Computed values

With PET-OMAD-S (machine-learned potential), we obtain for Cu2SnSeS2 [Cc] a mean atomic volume of 20.5 Å³ per atom.
With r²SCAN, we obtain for xenotime-type lutetium(III) phosphate a mean atomic volume of 11.5 Å³ per atom. When it is measured, the volume is 11.44 Å³/atom (298 K, diffraction).
Calculations on PbSn4S5 [R-3m, No. 166] (+2.4% uniaxial strain along [0001], other dimensions held) with GGA-PBEsol yield a calculated band gap Eg of 0.00 eV.
With HLE17, we obtain for C10H14N4NiO10 [P-1] (at 6 GPa) a calculated band gap Eg of 2.89 eV.
Calculations on Sb2InSn [P4/mmm] (-2% biaxial strain in the (001) plane) with r2SCAN+D3(BJ) (remark: doubtful) yield an elastic strain energy of 11.64 meV/atom.
Calculations on Sr2ZrPbO6 [I4/m, No. 87] with r²SCAN yield a conduction-band effective mass of 0.40 m_0.
With MS-B86bl, we obtain for Ga2SeS [P21/m, No. 11] (remark: doubtful: it includes the strain energy of another functional's geometry) a ΔE vs. P2/m order of -3.735 meV/atom.
With r²SCAN, we obtain for CaCuO2 [P21/m, No. 11] a unit-cell parameter a of 3.499 Å, a lattice constant b of 4.407 Å, a cell parameter along the c axis of 6.687 Å, a D_calc of 4.524 g cm⁻³, a mean distance to the closest neighbouring atom of 1.952 Å and a conventional unit-cell parameter β of 105.1 deg.
With HSE06, we obtain for PbNiBiF [P4/nmm, No. 129] (+1.5% uniaxial strain along [001]) (remark: doubtful: the k-mesh, or the interpolation on it, may be too coarse) a density of states N(E) averaged over approximately EF ± 0.2 eV of 0.356 states/eV per atom.
Calculations on Cs2SiS3 [C2/m, No. 12] (+1% uniaxial strain along [100]) with HSE06 (remark: doubtful) yield a directionally averaged hole effective mass (harmonic mean) of 2.338 m_0.
Calculations on CaCu4In [F-43m] (+2% biaxial strain in the (110) plane) with WC yield a calculated band gap Eg of 0.00 eV.
With HSE06, we obtain for Mg2Be3S4Se [Imm2] a calculated band gap Eg of 3.37 eV.
With r²SCAN, we obtain for MoP2 [Cmc21] (at 9 GPa) a unit-cell parameter a of 3.109 Å, a lattice constant b of 11.07 Å, a cell parameter along the c axis of 4.918 Å, a D_calc of 6.198 g cm⁻³, a mean distance to the closest neighbouring atom of 2.241 Å and a smallest first-neighbour distance of molybdenum of 2.453 Å. In experiments on MoP2 (Cmc21), a = 3.145, b = 11.184, c = 4.984 Å (X-ray powder diffraction, on the paper's own axes).
With r²SCAN, we obtain for Mg2Cd3S3Te2 [R3m, No. 160] a unit-cell parameter a of 4.298 Å, a cell parameter along the c axis of 52.90 Å, a D_calc of 4.340 g cm⁻³ and a mean distance to the closest neighbouring atom of 2.571 Å.
Calculations on MnCo5Tl6 [Cmmm] (+1% biaxial strain in the (001) plane) with GGA-PBEsol yield a net magnetization of 0.63 Bohr magnetons per atom.
With LDA, we obtain for CsAgAu2Se2 [C2/m, No. 12] a directionally averaged hole effective mass (harmonic mean) of 0.527 m_0.
Calculations on cubic double perovskite ScPb2TaO6 (at 3 GPa) with MVS yield a conduction-band effective mass of 0.28 m_0.
With GGA-PBEsol, we obtain for Ta2MoO8 [Cmm2, No. 35] a mean atomic volume of 13.8 Å³ per atom.
With r2SCAN+rVV10, we obtain for SnHg3Se4 [I-42m, No. 121] (+1% uniaxial strain along [100]) a calculated band gap Eg of 0.29 eV.
With GW (G0W0@r2SCAN), we obtain for BaSi2 [P4332] (remark: doubtful) a calculated band gap Eg of 0.36 eV. Experiment gives BaSi2 (Pnma) a band gap of 1.3 eV.
With HSE06, we obtain for Pb3ZnS2Te2 [P3m1, No. 156] a calculated lowest direct band-gap energy E_dir of 1.700 eV.
With GGA-PBEsol, we obtain for cadmium(II) telluride [P42/mnm, No. 136] (+2.25% shear strain between [001] and [110]) a conduction-band effective mass of 0.07 m_0. As measured, unstrained CdTe (zincblende, F-43m) has an electron mass of 0.1 m_e.
Calculations on Au3Al [Immm, No. 71] with RPA@r2SCAN yield a ΔEf of -0.23 eV per atom.
Calculations on Mn3CoPd2 [P4/mmm, No. 123] with GGA-PBEsol yield a net magnetization of 2.25 Bohr magnetons per atom.